Calculated properties

Crystal & Space group & Functional & Bulk modulus [GPa] & observed \\
\hline
ThTa$_2$ & P6$_3$/mmc, no. 194 & r2SCAN meta-GGA & 129 & - \\
Cu$_3$Al$_4$O$_8$ & P2$_1$/c, no. 14 & r2SCAN+U & 176 & - \\
Nb$_2$VN$_3$ & P$\bar{6}$2m, no. 189 & r2SCAN meta-GGA & 329 & - \\
Sc$_{32}$RuBi$_{15}$Sb$_{16}$ & Pm$\bar{3}$m, no. 221 & r2SCAN+rVV10 & 70 & - \\
Pd$_6$Si$_2$As & P$\bar{6}$2m, no. 189 & r2SCAN meta-GGA & 173 & - \\
TiTa$_4$Si$_2$Sb & I4/mcm, no. 140 & r2SCAN meta-GGA & 201 & - \\
KIrO$_2$ & R$\bar{3}$m, no. 166 & r2SCAN meta-GGA & 135 & - \\
TaPt$_9$Ga$_2$ & P$\bar{3}$m1, no. 164 & r2SCAN meta-GGA & 253 & - \\
MgGe2Te3 & P-3m1 & r2SCAN+rVV10 & 54 & - \\
Ti$_3$S$_4$ & P$\bar{3}$m1, no. 164 & r2SCAN+rVV10 & 59 & - \\
Hf2CuZnGe2 & Immm & r2SCAN meta-GGA & 136 & - \\
Cs$_2$ZnSnSe$_4$ & C2/c, no. 15 & r2SCAN+rVV10 & 25 & - \\
MoGaAl & Amm2, no. 38 & r2SCAN meta-GGA & 161 & - \\
Cs$_4$Co$_2$W$_2$N$_7$ & P$\bar{1}$, no. 2 & r2SCAN meta-GGA & 40 & - \\
A15 Ta$_3$Pt & - & r2SCAN meta-GGA & 240 & - \\
NbAl$_{12}$ & Im$\bar{3}$, no. 204 & r2SCAN meta-GGA & 82 & - \\
HfNb$_2$C$_3$ & Immm, no. 71 & r2SCAN meta-GGA & 291 & - \\
ScMg$_2$BTe & P4/mmm, no. 123 & r2SCAN+rVV10 & 67 & - \\
V2Re & P-3m1 & r2SCAN meta-GGA & 269 & - \\
Ti2MoBe & P4/mmm & r2SCAN meta-GGA & 137 & - \\
Na$_3$Li$_3$Sb$_2$ & P3m1, no. 156 & r2SCAN+rVV10 & 26 & - \\
Y$_7$Ir$_{16}$SbO$_{48}$ & P$\bar{3}$1m, no. 162 & r2SCAN meta-GGA & 147 & - \\
ScZr5ZnSb & Pmm2 & r2SCAN+rVV10 & 98 & - \\
SnSe & R3m, no. 160 & r2SCAN+rVV10 & 40 & SnSe (alpha-SnSe, GeS type, orthorhombic Pnma): bulk modulus 31.1 GPa (synchrotron powder XRD in DAC) \\
Cs$_2$InGaTeS$_3$ & C2/c, no. 15 & r2SCAN+rVV10 & 24 & - \\
Ba$_4$HfO$_6$ & R$\bar{3}$c, no. 167 & DFT (PBEsol) & 86 & - \\
Co2NiPt3 & P-3m1 & r2SCAN meta-GGA & 224 & - \\
skippenite (Bi$_2$TeSe$_2$) & R$\bar{3}$m, no. 166 & r2SCAN meta-GGA & 23 & - \\
Mg$_7$Nb$_{18}$O$_{36}$ & P$\bar{3}$m1, no. 164 & r2SCAN meta-GGA & 115 & - \\
Ag$_3$BiRu$_2$(SO$_4$)$_6$ & P$\bar{1}$, no. 2 & r2SCAN meta-GGA & 45 & - \\
Bi$_3$SbS$_6$ & Pmc2$_1$, no. 26 & r2SCAN+rVV10 & 35 & - \\
KNa$_7$Ba$_4$Mg$_4$(PO$_4$)$_8$ & P1, no. 1 & r2SCAN meta-GGA & 82 & - \\